First-principles data

PET-OMat-S (machine-learned potential) gives Mg₃SSe₂ in Immm ((001)-plane biaxial strain: -1%) an average volume per atom of 19.6 A^3/atom.

mBEEF predicts that Sn₄Se₇S in R3m has an average volume per atom of 27.2 A^3/atom.

r2SCAN meta-GGA gives YHfNi4Ga2 in P-6m2 an average volume per atom of 15.1 A^3/atom.

rVV10 gives Ga4SeS5 in Cm an average volume per atom of 21.5 A^3/atom.

HSE06 hybrid DFT gives InB₃P₂Sb₂ in C2 an average volume per atom of 17.5 A^3/atom.

PET-OMat-S (machine-learned potential) gives TiCoMo in Imma an average volume per atom of 14.6 A^3/atom.

PET-OMat-S (machine-learned potential) predicts that In₂PbBi₂ in C2/m has an average volume per atom of 31.1 A^3/atom.

r2SCAN meta-GGA gives W₂Mo₂Al₃Pt in Cmm2 an average volume per atom of 15.2 A^3/atom.

PET-OMat-S (machine-learned potential) gives In2SnS in I-42d (+2.25% uniaxial strain along [110]) an average volume per atom of 32.6 A^3/atom.

BEEF-vdW gives TaZr₃C₂N₂ in Cmmm an average volume per atom of 12.1 A^3/atom.

r2SCAN+D3(BJ) predicts that In₂Se₂S in Cm has an average volume per atom of 26.1 A^3/atom.

HSE06 hybrid DFT gives Zr₃In in P6₃/mmc an average volume per atom of 22.4 A^3/atom. Experimentally, Zr3In (Pm-3m) has a volume of 22.18 Å³/atom (diffraction).